{"formula": "NaInSiO4", "sg": "I-4", "xc": "PBEsol", "calculated Eg^dir [eV]": 3.140}
{"formula": "NiCoRh2", "sg": "#12", "xc": "PBEsol+DMFT", "largest persistent d-electron local moment in the paramagnet [Bohr magnetons]": 1.141, "maximum equal-time d-shell moment [Bohr magnetons]": 1.763, "ratio of the quasiparticle effective mass to the band mass": 2.199}
{"formula": "AlGa3N3As", "sg": "#156", "xc": "PBEsol", "V/N [Å³/atom]": 13.6}
{"formula": "Zn2Hf", "sg": "#164", "xc": "PET-OMAD-S (machine-learned potential)", "E_f [eV per atom]": -0.16}
{"formula": "NiPt3Zr4Ge4", "sg": "#160", "xc": "r2SCAN", "electron effective mass m* [m₀]": 1.27}
{"formula": "CuNiRhZr", "sg": "#47", "case": "+3% uniaxial deformation along [001]", "xc": "r2SCAN", "lattice parameter a [Å]": 3.573, "b [Å]": 3.870, "lattice parameter c [Å]": 4.105, "mass density [g/cc]": 9.257, "average nearest-neighbor distance ⟨dNN⟩ [Å]": 2.633, "distance from rhodium to the closest atom in its first coordination shell [Å]": 2.633}
{"formula": "lithium tetrathiophosphate (Li3PS4)", "sg": "#215", "xc": "B1WC", "calculated Eg^dir [eV]": 4.444}
{"formula": "Co8Al3C", "sg": "P422", "xc": "PBEsol", "elastic stiffness c13 [GPa]": 121.8, "elastic stiffness c33 [GPa]": 153.2, "elastic stiffness c44 [GPa]": 52.87, "maximum local spin moment [Bohr magnetons]": 1.071, "ν (Hill average)": 0.394, "polycrystalline P-wave velocity [km s⁻¹]": 5.388}
{"formula": "Ag2NaCsTe2", "sg": "#164", "xc": "LDA", "V/N [Å³/atom]": 28.3}
{"formula": "Ga2GeSe", "sg": "I-42d", "xc": "PET-MAD-S 1.6 (machine-learned potential)", "lowest optical-branch frequency at the BZ center (negative for an imaginary mode) [cm⁻¹]": 65.83, "average lattice thermal conductivity at 300 K [W/mK]": 8.777, "300 K lattice thermal conductivity (LTC) transverse to the c axis [W/mK]": 8.802, "κL,c(300 K) [W/mK]": 8.728, "orientation-averaged phonon thermal conductivity at 300 K for isotopically pure material [W/mK]": 8.965}
{"formula": "Ga2Al3P5", "sg": "I-4m2", "xc": "HISS", "V/N [Å³/atom]": 20.2}
{"formula": "CoNi2RhAl4", "sg": "Pmmm", "xc": "r2SCAN", "calculated band-gap energy [eV]": 0.00}
{"formula": "Ga2CuAsS2", "sg": "#119", "case": "-2% uniaxial deformation along [100]", "xc": "PET-MAD-S 1.6+D3(BJ) (machine-learned potential)", "V/N [Å³/atom]": 19.6}
{"formula": "La2GaCu3O6", "sg": "C2/m", "xc": "HSE06", "mean interatomic distance between lanthanum and its 6 nearest neighbouring atoms [Å]": 2.430, "mean interatomic distance between gallium and its 6 nearest neighbouring atoms [Å]": 2.041}
{"formula": "Pd6Cd3MgSi2", "sg": "#160", "xc": "r2SCAN+rVV10", "remark": "doubtful: it includes the strain energy of another functional's geometry", "E_f [eV per atom]": -0.53}
{"formula": "InSc4YN6", "sg": "#156", "xc": "r2SCAN", "lattice parameter a [Å]": 3.258, "lattice parameter c [Å]": 15.82, "mass density [g/cc]": 5.339, "average nearest-neighbor distance ⟨dNN⟩ [Å]": 2.282}
{"formula": "InPt7", "sg": "#225", "xc": "revTPSS", "E_f [eV per atom]": -0.20}
{"formula": "Al2PtNi", "sg": "#123", "case": "-0.8% uniaxial deformation along [001]", "xc": "SevenNet-l3i5 (machine-learned potential)", "remark": "doubtful: it relaxed to a cell whose proportions differ from the given one's by over 8%", "energy relative to the unstrained structure [meV per atom]": 0.230, "uniaxial stress (+ tensile, − compressive) [GPa]": -0.683}
{"formula": "PdGeTe", "sg": "F-43m", "xc": "r2SCAN", "D(E) averaged from about 0.2 eV below to about 0.2 eV above EF [states/eV per atom]": 0.160, "Fermi velocity averaged over the Fermi surface [10⁵ m/s]": 5.374, "direction-averaged Drude plasma frequency [eV]": 2.268, "ρ0λ averaged over transport directions [10⁻¹⁶ Ω m²]": 58.96}
{"formula": "Sn3C5", "sg": "#215", "xc": "vdW-DF-cx", "E_f [eV per atom]": 1.11}
{"formula": "Pt2FeHf", "sg": "#123", "xc": "r2SCAN+rVV10", "D(E) averaged from about 0.4 eV below to about 0.4 eV above EF [states/eV per atom]": 0.456, "spin polarisation near the Fermi level [%]": -53.57, "maximum local spin moment [Bohr magnetons]": 2.656}
{"formula": "Y6TeS12", "sg": "#148", "xc": "HSE06", "calculated Eg^dir [eV]": 0.332}
{"formula": "TiMoCu", "sg": "P4/nmm", "case": "+0.75% biaxial strain in the (100) plane", "xc": "PBEsol", "calculated band-gap energy [eV]": 0.00}
{"formula": "AuPd", "sg": "#166", "xc": "r2SCAN", "electron-phonon resistivity at 300 K [μΩ cm]": 4.0, "experimental value": "AuPd (alloy, Fm-3m): resistivity 23.53 μΩ cm (293 K, recommended value from a critical evaluation of measurements)"}